DFT results

- CoGe (R-3m), (11-20)-plane biaxial strain: +0.5%: PBEsol c 11.03 Å, theoretical density 8.821 g cm⁻³, avg. NN distance rNN 2.441 Å, minimum first-shell distance around Ge 2.441 Å, longest Ge–neighbour distance in the first coordination sphere 2.449 Å, perpendicular strain ε⊥ along the (11-20) normal -0.564 % [measured: unstrained CoGe (Ni3Sn4 type, C2/m): density = 8.24 g/cm³ (pycnometric)]
- beta′-ZnAg (Pm-3m): PET-MAD-S 1.6 (machine-learned potential) formation energy -0.04 eV per atom [measured: formation enthalpy = -6.27 kJ/mol, or -0.0325 eV/atom (β-brass (B2), 298 K)]
- Zn5S2Se2Te (R3m), (0001)-plane biaxial strain: -0.8%: PET-OMat-S (machine-learned potential) cell volume per atom 23.1 Å³/atom
- PtNiGe (Pm), ε_[001] = +2%, uniaxial: WC density of states N(E) averaged over approximately EF ± 0.2 eV 0.274 states/eV per atom
- HfZrS2Se2, isolated sheet, -0.75% in-plane biaxial strain: PBE0@PBE valence band maximum below the vacuum level 6.65 eV
- SnO2 (P6_3mc): PBE+D3(BJ) lowest optical phonon frequency at Γ (imaginary shown as negative) 44.93 1/cm, average ε∞ 4.222, orientationally averaged refractive index in the long-wavelength limit 2.055 [measured: SnO2 (P42/mnm): electronic permittivity = 4.05 (average over crystal directions); SnO2 (rutile, P42/mnm): refractive index = 2.006]
- ZrO2 (Pca2_1): CHGNet 0.3.0 (machine-learned potential) cell volume per atom 11.8 Å³/atom [measured: volume = 11.28 Å³/atom (diffraction)]
- CdPbO2 (P4mm): revPBE (remark: doubtful) hole effective mass (harmonic mean over directions) 0.704 mₑ
- CoPt2NiSi4 (Pm): r2SCAN+rVV10 density of states N(E) averaged over approximately EF ± 0.2 eV 0.280 states/eV per atom
- Cu2GaVSe4 (I-4), lattice fixed to that of Cu2GaAlSe4: PBEsol net spin moment 0.25 Bohr magnetons per atom
- BaAl2Te4 (I422): rev-vdW-DF2 cell volume per atom 35.7 Å³/atom [measured: BaAl2Te4 (P4/nbm): volume = 34.77 Å³/atom (diffraction)]
- ordered Hg0.25Zn0.75S (P3m1): PW91 CBM effective mass 0.12 mₑ
- SrLa (P-6m2): PBEsol formation energy 0.16 eV per atom
- CsNaOs4O12 (I-4m2): r²SCAN density of states N(E) averaged over approximately EF ± 0.4 eV 0.523 states/eV per atom
- MgCdAl4O8 (F-43m): PBE CBM effective mass 0.34 mₑ
- MnTe (P63/mmc), at 6 GPa: PBEsol a-axis lattice constant 3.786 Å, c 5.894 Å, theoretical density 8.285 g cm⁻³, avg. NN distance rNN 2.636 Å, minimum first-shell distance around Mn 2.636 Å, longest Mn–neighbour distance in the first coordination sphere 2.947 Å [measured: MnTe (P63/mmc) at ambient pressure: a = 4.116, c = 6.661 Å (polycrystal, 4 K, neutron powder diffraction); MnTe (α, NiAs type, P63/mmc) at ambient pressure: density = 6.14 g/cm³ (from older lattice constants, X-ray lattice constants)]
- Sn5C7Si4 (P3m1): LDA density of states N(E) averaged over approximately EF ± 0.4 eV 0.265 states/eV per atom
- Mg4S3Te (Pm), +0.75% uniaxial strain along [010]: r²SCAN longest S–neighbour distance in the first coordination sphere 2.493 Å, mean transverse strain ε_trans -0.281 %
- θ-Al2O3, (001)-plane biaxial strain: +0.8%: PBEsol (remark: doubtful) hole effective mass (harmonic mean over directions) 4.231 mₑ
- NbMoN2 (P-3m1): PBE lowest optical phonon frequency at Γ (imaginary shown as negative) 188.2 1/cm
- RuWCN (Pmm2): SevenNet-l3i5 (machine-learned potential) formation energy 0.27 eV per atom
- L12 TaCo3 (Pm-3m): PBEsol bulk elastic modulus 273 GPa
- ordered Hf0.5Zr0.5Se2 (R-3m), (0001)-plane biaxial strain: -0.5%: PBEsol computed electronic band gap 0.00 eV
- GeBi2S4 (R-3m): rev-vdW-DF2 theoretical density 6.289 g cm⁻³, avg. NN distance rNN 2.611 Å, a-axis lattice constant 3.581 Å, average nearest-neighbor distance at the 6-coordinate S site 2.962 Å